Computed values

Al3P2As [Imm2], +1.5% equibiaxial strain in (100), other strain components zero by mBEEF => energy relative to the unstrained structure 5.964 meV atom⁻¹, average in-plane normal stress (+ tensile, − compressive) 2.978 GPa
boron tribromide [P63/m], pressure: 2 GPa by vdW-DF-cx => atomic volume 24 Å3/atom; vs measured: BBr3 (P63/m) at ambient pressure: volume 30.65 Å³/atom (diffraction)
ordered K1.5Na0.5CuAs [Pm] by r²SCAN => average electron effective mass 0.34 m_e
fluorite-type platinum dialuminide by r²SCAN => lowest Γ-point phonon frequency excluding acoustic modes (imaginary reported as negative) 238.0 cm⁻¹
Ca4Sc6O13 [I-43m] by rigid-ion Morse (force field) => B_0 71 GPa
IrIn [Pm-3m] by HSE06 => density of states N(E) averaged over approximately E_F ± 0.4 eV 0.437 states/eV per atom, frequency of the highest optical mode at Γ in the computed cell 199.3 cm⁻¹
Na4H4TeS3 [Cm] by LDA => average electron effective mass 0.26 m_e
TiTaAl2 [P2/m] by r²SCAN => atomic volume 17 Å3/atom
ordered AuIn0.5Al1.5 [P-4m2] by MACE-MPA-0 (machine-learned potential) (remark: without LO-TO splitting) => highest phonon wavenumber at q = 0 (without LO–TO splitting) 265 cm⁻¹
Ag2HgSnS2Se2 [Fmm2] by BEEF-vdW => atomic volume 28 Å3/atom
Ga2AlTe3 [C2/m], -2.4% uniaxial strain along [010] by HSE06+D3(BJ) => calculated min. direct gap 2.162 eV
ordered GaP0.5Sb0.5 [Pmn21] by HSE06 => calculated band gap E_g 0.6 eV
ordered Mg0.25Hg0.75Te [P-4m2] by revTPSS => atomic volume 35 Å3/atom
NaAsS2 [Cc] by LDA => formation enthalpy -0.7 eV atom⁻¹
PbGaAlS4 [P4/nbm] by HSE06 => cell length a 7.437 Å, cell length c 5.964 Å, crystallographic density D_x 4.351 g cm⁻³, avg. NN distance r_NN 2.386 Å
Hf3TaSe6Te2 [P2/m] by rVV10 => density of states N(E) averaged over approximately E_F ± 0.4 eV 0.321 states/eV per atom
NbZr2TiN4 [Pmm2], at the lattice parameters of HfZr2TiN4 by vdW-DF2 => density of states N(E) averaged over approximately E_F ± 0.2 eV 0.396 states/eV per atom
ordered Mg0.5Cd0.25Zn0.25S [Amm2] by PET-OMAD-S+D3(BJ) (machine-learned potential) (remark: without LO-TO splitting) => highest phonon wavenumber at q = 0 (without LO–TO splitting) 376 cm⁻¹
Ti2MoB6 [P6/mmm] by MACE-MPA-0 (machine-learned potential) => atomic volume 9 Å3/atom
ordered Sn0.6Si0.3Ge0.1 [R3m], uniaxial strain ∥ [11-20]: +1% by r²SCAN => cell length a 4.346 Å, cell length c 53.22 Å, crystallographic density D_x 4.941 g cm⁻³, avg. NN distance r_NN 2.592 Å, min. Sn–1NN distance 2.594 Å, longest Sn bond length in the first coordination shell 2.846 Å
Sc2GeSb2Te7 [P-3m1], +2% equibiaxial strain in (0001), other strain components zero by r2SCAN+rVV10 => avg. NN distance r_NN 2.971 Å, min. Te–1NN distance 2.863 Å, longest Te bond length in the first coordination shell 3.175 Å
1T-NbTe2 [P-3m1], at 1 GPa by r²SCAN => calculated band gap E_g 0.0 eV; vs measured: NbTe2 (C2/m) at ambient pressure: band gap 0 eV (a metal, no gap)
VRh [Pm-3m], at the lattice parameters of VCo by PET-OMat-S (machine-learned potential) (remark: without LO-TO splitting) => highest phonon wavenumber at q = 0 (without LO–TO splitting) 190 cm⁻¹
ordered In0.25Ga0.5Al0.25Sb [Amm2], biaxially strained by -1% in the (100) plane by r²SCAN => atomic volume 30 Å3/atom
ordered Ti0.5Zr0.5S1.5Se0.5 [Pm] by DD-r2SCANH => calculated band gap E_g 0.8 eV
W2AlC [P63/mmc] by TM => density of states N(E) averaged over approximately E_F ± 0.2 eV 0.680 states/eV per atom
WTa2S5Te [Cm] by r2SCAN+D3(BJ) => ⟨d⟩ from the Ta site to its 6 NNs 2.507 Å
ordered K3AuSe0.5S1.5 [R3] by r²SCAN => calculated band gap E_g 2.8 eV
Sc3Sn [P63/mmc] by PBEsol (remark: without LO-TO splitting) => highest phonon wavenumber at q = 0 (without LO–TO splitting) 252 cm⁻¹
bismuth selenide [P21/m] by PBEsol => ⟨d⟩ from the Bi site to its 6 NNs 2.950 Å
BaIrBr6 [R-3m] by LDA => elastic modulus C33 94.87 GPa, elastic modulus C44 26.93 GPa, Poisson's ratio (Hill) 0.324, longitudinal sound velocity v_l (polycrystalline) 3.411 km/s, aggregate shear-wave velocity V_S 1.739 km/s, Debye temperature from elastic constants 194.1 K
RbMgTlF4 [I4mm] by SevenNet-l3i5 (machine-learned potential) (remark: without LO-TO splitting) => highest phonon wavenumber at q = 0 (without LO–TO splitting) 421 cm⁻¹